Computed values

According to HSE06@PBE, rhombohedral ordered Sr0.5Ca0.5S0.5Te0.5 [R3m] (-1% [0001] uniaxial strain) has a theoretical smallest direct gap of 3.251 eV.
When Ga0.25Al0.75N (alloy, wurtzite, P63mc) is measured, the band gap is 5.25 eV (film, 300 K, deep-UV photoluminescence). At the HSE06@PBE level, cubic ordered Ga0.25Al0.75N [P-43m] ((001) plane strained biaxially by +1.6%, remaining dimensions unchanged) shows a theoretical smallest direct gap of 4.498 eV.
In experiments on HfSe2 (P-3m1), the smallest direct gap is 2.02 eV (1T, reflectivity). At the GW (G₀W₀@PBE) level, 1T-hafnium diselenide shows a theoretical smallest direct gap of 2.315 eV.
According to HSE06@PBE, rhombohedral KLi6BiO6 (potassium lithium bismuth oxide) [R-3m] has a theoretical smallest direct gap of 3.026 eV.
According to HSE06, HfZrTiO6 [P3m1] has a theoretical smallest direct gap of 3.495 eV.
According to HSE06@PBE, a sheet of ordered InSe0.5S0.5 has a theoretical smallest direct gap of 2.549 eV.
Experiment gives unstrained KCuZrS3 (Cmcm) a band gap of 1.4 eV (powder, diffuse reflectance). At the LDA level, orthorhombic KCuZrS3 (potassium copper zirconium sulfide) [Cmcm] (ε_biax = +2% in the (100) plane) shows a theoretical smallest direct gap of 0.397 eV.
At the PBEsol+U level, orthorhombic KAlTi2O6 (potassium aluminum titanium oxide) [Pmm2] shows a theoretical smallest direct gap of 3.734 eV.
According to LDA, tetragonal Hf2SnTiO8 (hafnium tin titanium oxide) [I-42m] has a theoretical smallest direct gap of 2.136 eV.
According to vdW-DF-C09, monoclinic ordered AlAs0.875Sb0.125 [Pm] (ε_biax = -1% in the (001) plane) has a theoretical smallest direct gap of 1.356 eV.
According to HSE06, AuLi2AsS4 [P-42m] has a theoretical smallest direct gap of 1.522 eV.
According to PBEsol, tetragonal lithium indium oxide [I41/amd] ((001) plane strained biaxially by +3%, remaining dimensions unchanged) has a theoretical smallest direct gap of 2.246 eV.
At the PBEsol level, WSTe [P-6m2] (remark: doubtful: the gap is so narrow that the bands may be crossed or inverted) shows a theoretical smallest direct gap of 0.189 eV.
In the lab, unstrained ZnSe (wurtzite, P63mc) shows a band gap of 2.8 eV (0 K, direct). At the HSE06@PBE level, wurtzite zinc(II) selenide [P63mc] ((0001) plane strained biaxially by +3%, remaining dimensions unchanged) shows a theoretical smallest direct gap of 2.131 eV.
According to HSE06@PBE, orthorhombic ordered In0.4Ga0.4Al0.2N [C2221] (-1% [010] uniaxial strain) has a theoretical smallest direct gap of 1.681 eV.
At the PBE level, MgZr2O5 [Cmcm] (+0.75% biaxial strain in the (001) plane) shows a theoretical smallest direct gap of 4.492 eV.